Q: What does DFT-r2SCAN give for MnAgAl2 (space group P4/mmm)?
A: The computed band gap is 0.00 eV.

Task: estimate the PET-OMat-S (machine-learned potential) result for wurtzite GaN (space group P63mc) (+0.75% biaxial strain in the (0001) plane).
Answer: volume 11.9 Å³/atom
In the lab, unstrained GaN (P63mc) shows a volume of 11.52 Å³/atom (diffraction).

Q: What does SevenNet-0+D3(BJ) (machine-learned potential) give for Li2AgBr3 (space group C2/m)?
A: The formation energy is -1.33 eV/atom.

Q: What does DFT-PBEsol give for Cd3S2Se (space group P-3m1) (+1.5% biaxial strain in the (10-10) plane)?
A: The density of states at the Fermi level is 0.115 states/eV per atom, the energy relative to the unstrained cell is 3.562 meV/atom and the mean in-plane stress, positive in tension is 1.813 GPa.

Task: estimate the mBJ result for olivine Mg₂SiO₄ (ε_[100] = +0.75%, uniaxial).
Answer: computed band gap 7.18 eV
When unstrained Mg2SiO4 (forsterite, Pnma) is measured, the band gap is 7.8 eV.

Task: estimate the PW91 result for a 2D sheet of MoS₂ (uniaxial strain εxx = +3%, x ∥ shortest lattice vector).
Answer: energy relative to the unstrained cell 9.251 meV/atom and uniaxial stress, positive in tension 3.225 N/m

Q: What does PBE+U give for Be₃TlNiF₉ (space group #188)?
A: The volume is 13.7 Å³/atom.

Q: What does DFT-PBEsol give for CuBi (space group #166)?
A: The volume is 21.1 Å³/atom.

Q: What does DFT-PBE give for ZrNb₃ (space group #10)?
A: The volume is 19.2 Å³/atom.

Task: estimate the DFT-PBE result for wurtzite CdS (at 4 GPa).
Answer: lattice constant a 4.106 Å, lattice constant c 6.688 Å, density 4.913 g/cm³, mean distance to the nearest neighbour 2.511 Å, shortest distance from Cd to its first shell of neighbours 2.511 Å and longest distance from Cd to its first shell of neighbours 2.516 Å
As measured, CdS (P63mc) at ambient pressure has a = 4.14 Å. As measured, CdS (hexagonal, P63mc) at ambient pressure has a density of 4.82 g/cm³ (298 K).

Task: estimate the DFT-PBEsol result for LaBiAl₂O₆ (space group #123) (using the LaYAl₂O₆ cell parameters) (remark: doubtful).
Answer: hole mass (harmonic mean over directions) 1.168 m_e

Task: estimate the r2SCAN+rVV10 result for NiMn (space group #38) (at 5 GPa).
Answer: magnetic moment 0.00 μB/atom

Q: What does DFT-PBE give for CdSnSeTe (space group R3m)?
A: The formation energy is -0.40 eV/atom.

Q: What does GFN1-xTB (tight binding) give for CoSi₂ (space group #139)?
A: The bulk modulus is 149 GPa.
Experiment gives CoSi2 (Fm-3m) a bulk modulus of 158 GPa (298 K, 660 Å film on Si(100), from fitted C11 and C12, Brillouin scattering).

Task: estimate the DFT-PBEsol result for MgCdZn₂O₄ (space group #6).
Answer: computed smallest direct gap 0.710 eV

Q: What does DFT (LDA) give for TiBi₂S₆ (space group #43) (remark: doubtful: it relaxed to a cell whose proportions differ from the given one's by over 8%)?
A: The hole mass (harmonic mean over directions) is 0.408 m_e.

Task: estimate the DFT-PBEsol result for MgZnO₂ (space group #166) (ε_[0001] = -1.5%, uniaxial).
Answer: lattice constant a 3.018 Å, lattice constant c 14.40 Å, density 5.336 g/cm³, mean distance to the nearest neighbour 2.106 Å, shortest distance from O to its first shell of neighbours 2.097 Å and longest distance from O to its first shell of neighbours 2.135 Å

Q: What does DFT-PBEsol give for HfZr (space group P-6m2)?
A: The density is 10.17 g/cm³, the mean distance to the nearest neighbour is 3.121 Å, the lattice constant a is 3.171 Å, the lattice constant c is 5.055 Å and the shortest distance from Zr to another atom is 3.121 Å.

Q: What does DFT-r2SCAN give for CuAgGa₂Se₄ (space group #82)?
A: The computed smallest direct gap is 0.563 eV.

Q: What does DFT (LDA) give for HfN (space group P-6m2)?
A: The density of states within about 0.2 eV of the Fermi level is 0.745 states/eV per atom.

Task: estimate the HSE06@PBE result for RhH₃ (space group #167).
Answer: computed band gap 0.21 eV

Q: What does PET-OMAD-S (machine-learned potential) give for half-Heusler TiCoSb (under biaxial strain of -1% in the (111) plane)?
A: The volume is 16.2 Å³/atom.

Task: estimate the DFT-PBEsol result for MnPtTe₂ (space group #51) (ε_[100] = +2%, uniaxial).
Answer: longest distance from Mn to its first shell of neighbours 2.813 Å and mean transverse strain -0.488 %

Task: estimate the MACE-MPA-0 (machine-learned potential) result for SnZn3O4 (space group P4/mmm).
Answer: lowest optical phonon at the zone centre (negative if imaginary) -271.0 cm⁻¹